First-principles data

D019 Ti3In in P63/mmc by DFT-r2SCAN -> volume 18.0 Å³ per atom
M'-LuTaO4 in P2/c by HSEsol -> volume 11.6 Å³ per atom; vs experiment: volume = 11.92 Å³/atom (diffraction)
GaV2N MAX phase by DFT-PBEsol -> volume 11.4 Å³ per atom
ScHf2N3 in P-3m1 by DFT-r2SCAN -> volume 11.5 Å³ per atom
Al2SnO5 in Pnnm by DFT-r2SCAN -> volume 12.5 Å³ per atom
monoclinic intermetallic Tc2PdPt8 in C2/m by DFT-r2SCAN -> volume 15.0 Å³ per atom
CrB in Cmcm by DFT-r2SCAN -> volume 8.3 Å³ per atom; vs experiment: volume = 8.55 Å³/atom (diffraction)
trigonal barium bismuth oxide BaBi2O6 in P-31m by DFT-HSE06 -> volume 17.3 Å³ per atom
orthorhombic Co2Ge3O8 in Pmn21 by r2SCAN+U -> volume 10.3 Å³ per atom
monoclinic SnHgCu2TeS3 in Cm by r2SCAN+rVV10 -> volume 23.0 Å³ per atom
pseudobrookite TiSc2O5 by DFT-r2SCAN -> volume 12.5 Å³ per atom
cubic Sb5Se8 in F-43m by r2SCAN+rVV10 -> volume 31.1 Å³ per atom